DFT results

compound	space group	case	theory	result	measured
wolframite-type ScNbO4	P2/c	(010) surface, 11.3 Å film	r²SCAN+D3(BJ)-ATM	computed smallest direct gap 4.214 eV	bulk ScNbO4 (monoclinic wolframite-type, P2/c): band gap 4.8 eV (powder, UV-vis diffuse reflectance)
BeHgZnTe3	Imm2	(010) surface, 4.3 Å film	HSE06	computed smallest direct gap 2.325 eV	-
ordered Mg0.5Hg0.5S	Pna21	-	HSE12s	computed smallest direct gap 2.456 eV	-
Na5Cl4Br	C2/m	(110) surface, 15.1 Å film	HISS	computed smallest direct gap 6.192 eV	-
hexagonal LaH3O3	P63/m	-	MS1	computed smallest direct gap 4.233 eV	-
Rb2H2Te	C2/c	(010) surface, 5.9 Å film	HSE06	computed smallest direct gap 2.750 eV	-
(010)-oriented Zn4HgS3Te2 surface	Cm	6.1 Å thick film	HISS	computed smallest direct gap 2.934 eV	-
ordered GeS0.5Se0.5	Pmc21	-	PBE0@PBE	computed smallest direct gap 2.324 eV	GeS0.5Se0.5 (alloy, Pnma): smallest direct gap 1.38 eV (polarised absorption and photoreflectance)
(010)-oriented Na2CsF3 surface	Immm	6.9 Å thick film	r²SCAN+SOC	computed smallest direct gap 5.615 eV	-
(010)-oriented Ge2Sb2SeTe4 surface	Cm	11.8 Å thick film	r²SCAN+rVV10	computed smallest direct gap 0.917 eV	Ge2Sb2SeTe4 (alloy, R-3m): band gap 0.59 eV (film, FTIR reflectance and ellipsometry)
Ga2SSeTe	Cc	-	LDA	computed smallest direct gap 1.390 eV	-
(010)-oriented ordered Hg0.5Zn0.5S surface	Cm	5.9 Å thick film	PBEsol	computed smallest direct gap 1.477 eV	-
CaLi2Br4	C2/m	-	HISS	computed smallest direct gap 6.458 eV; hole mass (harmonic mean over directions) 1.150 m_e	-
(001)-oriented CdPb2S3 surface	Immm	6.1 Å thick film	MGGAC	computed smallest direct gap 0.329 eV	-
In4GaAs4Sb	Cm	(010) surface, 8.6 Å film	HISS	computed smallest direct gap 1.727 eV	-
TlLiKSb	R3m	-	HSE12	computed smallest direct gap 1.415 eV	-